Computed values

Within PET-MAD-S 1.6 (machine-learned potential), KZnAs (P4/nmm) is found to have a cell volume per atom of 24.3 A^3/atom. In experiments on KZnAs (P63/mmc), the volume is 26.43 Å³/atom (diffraction). La4Zn4AsP3 (Imm2, #44) was studied in HSE06 hybrid DFT, where its cell volume per atom equals 21.3 A^3/atom. AgMg3Zn2 (Amm2, #38) was studied in rVV10, where its cell volume per atom equals 18.3 A^3/atom. InAlBP3 (Cm, #8) was studied in PET-MAD-S 1.6 (machine-learned potential), where its cell volume per atom equals 18.6 A^3/atom. Within GGA-PBEsol, cubic Sr2Si (Fm-3m) is found to have a cell volume per atom of 35.8 A^3/atom. In experiments on Sr2Si (Pnma), the volume is 33.35 Å³/atom (diffraction). Within HSE06 hybrid DFT, cubic copper(I) nitride (+1.5% uniaxial strain along [111]) is found to have a cell volume per atom of 14.0 A^3/atom. Measurements on unstrained Cu3N (Pm-3m) find a volume of 13.87 Å³/atom (diffraction). Within r2SCAN meta-GGA, KMgBO3 (C2/c, #15) is found to have a cell volume per atom of 11.6 A^3/atom. Experimentally, KMgBO3 (P213) has a volume of 13.30 Å³/atom (295 K, diffraction). Ge6SiC (R3m) (+0.5% uniaxial strain along [0001]) was studied in HISS, where its cell volume per atom equals 19.4 A^3/atom.